Calculated properties

With DFT-HSE06, we obtain for SrPdBi2O6 (R3) a calculated min. direct gap of 2.236 eV and a hole conductivity effective mass (directional harmonic mean) of 4.540 m_0.

With DFT-HSE06, we obtain for NaLiBeGeSe4 (I-4) (under uniaxial strain of -1% in the [001] direction) a calculated min. direct gap of 3.449 eV, a hole conductivity effective mass (directional harmonic mean) of 0.616 m_0, a strain energy of 0.130 meV per atom and a uniaxial stress σ (positive in tension) of -0.163 GPa.

Calculations on zirconium(IV) molybdate (P-3m1) (at a pressure of 6 GPa) with DFT (LDA) yield a calculated min. direct gap of 2.955 eV.

Calculations on trirutile-type magnesium ditantalate (under uniaxial strain of +3% in the [110] direction) with DD-RSH-CAM yield a calculated min. direct gap of 5.390 eV. Experiment gives MgTa2O6 (P42/mnm) an optical gap of 4.28 eV (at an unstated temperature, from the absorption edge in transmission, on a single crystal).

Calculations on α-perfluoromethane (at a pressure of 0.5 GPa) with DD-PBE0 yield a calculated min. direct gap of 17.28 eV.

Calculations on CCl3F3Si (C2/m) (at 3 GPa) with HSE06+D3 yield a calculated min. direct gap of 7.751 eV.

With DFT-HSE06, we obtain for K2CdCl2Br2 (I4/mmm) a calculated min. direct gap of 4.227 eV.

With rSCAN, we obtain for AgLuTe2 (R-3m) a calculated min. direct gap of 2.012 eV.